CdI2-type HfSe2 by HSE06+D3(BJ) → mean atomic volume 23.4 Å³ per atom
rhombohedral Zr3Se5Te in R3 by r²SCAN+D3(BJ) → mean atomic volume 26.6 Å³ per atom
tetragonal La5BiSe4 in I4/m by r2SCAN → mean atomic volume 30.1 Å³ per atom
monoclinic Ga2Al4Sb3As3 in Cm by r2SCAN → mean atomic volume 26.1 Å³ per atom
orthorhombic PdPt2AgO6 in Cmmm by PET-MAD-S 1.6 (machine-learned potential) → mean atomic volume 11.6 Å³ per atom
tetragonal SrAu2Zn2 in P4/nmm by HSE06 → mean atomic volume 21.9 Å³ per atom
monoclinic In3GaS4Te2 in Cm by r2SCAN → mean atomic volume 29.7 Å³ per atom
orthorhombic PbCd2SSe2 in Imm2 by r2SCAN → mean atomic volume 31.0 Å³ per atom
VTiTaGe3 in Imm2, at 10 GPa by optB88-vdW → mean atomic volume 16.2 Å³ per atom
La5AgS8 in I-4, +0.8% biaxial strain in the (100) plane by r2SCAN → mean atomic volume 24.0 Å³ per atom
Ru5Ni2Si2Ge2 in P3m1 by PBEsol → mean atomic volume 13.3 Å³ per atom
monoclinic C4H5ClN2O4 in P2_1/c by rVV10 → mean atomic volume 10.0 Å³ per atom; vs experiment: volume 10.63 Å³/atom (294 K, diffraction)
tetragonal CaAuBi in P4/nmm by PET-OMat-S (machine-learned potential) → mean atomic volume 28.1 Å³ per atom; vs experiment: CaAuBi (F-43m): volume 26.80 Å³/atom (diffraction)
cubic Pt2CuZn in Fm-3m by PET-OMAD-S (machine-learned potential) → mean atomic volume 13.5 Å³ per atom
cubic BaCaSnBiO6 in F-43m, at p = 9 GPa by OFR2 → mean atomic volume 14.0 Å³ per atom
orthorhombic In7Pb5 in Pmm2 by PBEsol → mean atomic volume 27.7 Å³ per atom